First-principles data

| compound | space group | case | functional | remark | maximum zone-center phonon frequency (no LO-TO splitting) [cm^-1] | experiment |
|---|---|---|---|---|---|---|
| CsCl-type PdLi | Pm-3m | - | DFT-LDA | without LO-TO splitting | 407 | - |
| zinc sulphide | P6_3/mmc | - | DFT (PBE) | without LO-TO splitting | 280 | ZnS (F-43m): highest zone-centre phonon 277 cm⁻¹ (Raman scattering at room temperature) |
| lead bismuth niobium oxide Pb2BiNbO6 | P4/mmm | - | MACE-MPA-0 (machine-learned potential) | without LO-TO splitting | 690 | - |
| vanadium borate | R-3c | constrained to the CrBO3 lattice | MACE-MPA-0 (machine-learned potential) | without LO-TO splitting | 1094 | - |
| wurtzite gallium nitride | P6_3mc | - | r2SCAN meta-GGA | without LO-TO splitting | 697 | highest zone-centre phonon 692 cm⁻¹ (300 K, inelastic x-ray scattering) |
| Ge3Si5 | Cmm2 | - | optB88-vdW | without LO-TO splitting | 474 | - |
| Cu-In compound Cu3In | Pm-3m | - | MACE-MPA-0 (machine-learned potential) | without LO-TO splitting | 191 | - |
| Al2PAs | Pm | ε_[010] = +1.6%, uniaxial | DFT (PBE) | without LO-TO splitting | 419 | - |
| calcium titanium tin oxide Ca2TiSnO6 | P4/mmm | - | rigid-ion Morse (force field) | without LO-TO splitting | 836 | - |
| AgTaO3 | Pm-3m | - | PET-MAD-S 1.6 (machine-learned potential) | without LO-TO splitting | 544 | - |
| diamond (carbon) | - | P = 4 GPa | DFT (PBE) | without LO-TO splitting | 1302 | C (diamond, Fd-3m) at ambient pressure: highest zone-centre phonon 1332 cm⁻¹ (single crystal, T2g, Raman) |
| strontium orthostannate | I4/mmm | constrained to the Sr2TiO4 lattice | rigid-ion Morse (force field) | without LO-TO splitting | 917 | - |
| TeSe3 | P4/mmm | ε_[001] = +1.6%, uniaxial | r2SCAN meta-GGA | without LO-TO splitting | 162 | - |
| rock-salt titanium nitride | - | - | optB86b-vdW | without LO-TO splitting | 527 | - |
| bismuth indium oxide BiIn3O6 | R3 | - | DFT (PBEsol) | without LO-TO splitting | 573 | - |
| Pt3Ni3Sb2 | P-4m2 | - | PET-OMat-S (machine-learned potential) | without LO-TO splitting | 193 | - |
| In2Ga2SeTe3 | Fmm2 | - | PET-MAD-S 1.6 (machine-learned potential) | without LO-TO splitting | 250 | - |
| Li-Mg-Co-Au compound Li2Mg4CoAu | R-3m | - | MACE-MPA-0 (machine-learned potential) | without LO-TO splitting | 352 | - |
| Al2GaPAs2 | I-4m2 | - | PBE+D3(BJ) | without LO-TO splitting | 420 | - |
| tantalum niobium carbide Ta4NbC5 | P-6m2 | - | PET-MAD-S 1.6 (machine-learned potential) | without LO-TO splitting | 578 | - |
| cubic barium zirconate | Pm-3m | ε_[111] = +2.4%, uniaxial | rigid-ion Morse (force field) | without LO-TO splitting | 806 | unstrained BaZrO3 (cubic perovskite, Pm-3m): highest zone-centre phonon 520 cm⁻¹ (ceramic, IR spectroscopy) |
| W2Pt | Fm-3m | - | r2SCAN meta-GGA | without LO-TO splitting | 130 | - |
| B2NP | Amm2 | - | PET-OMat-S+D3(BJ) (machine-learned potential) | without LO-TO splitting | 1380 | - |
| Al4SbAs3 | P-43m | - | DFT (PBEsol) | without LO-TO splitting | 380 | - |